Simulation summary

In experiments on FeNi (alloy, Fm-3m), the ordered moment is 2.6 μB (for Fe, neutron diffuse scattering).
Task: estimate the LDA result for L10 FeNi (P4/mmm) (P4/mmm starting geometry).
Answer: density of states within about 0.2 eV of the Fermi level 0.670 states/eV per atom, mean Fermi velocity 4.194 10⁵ m/s, spin polarisation near the Fermi level -12.85 %, largest spin moment on one atom 2.398 μB and energy relative to the P4mm structure -19.09 meV/atom

Q: What does r2SCAN+D3(BJ) give for ReMoS₃Se (Pm)?
A: The density of states within about 0.2 eV of the Fermi level is 0.495 states/eV per atom.

Task: estimate the SCAN result for TiPtSiGe (Pmn21).
Answer: density of states within about 0.2 eV of the Fermi level 0.348 states/eV per atom

Q: What does revPBE give for GeCSi₆ (Pm) ((001) in-plane biaxial strain of -3%)?
A: The density of states within about 0.2 eV of the Fermi level is 0.148 states/eV per atom.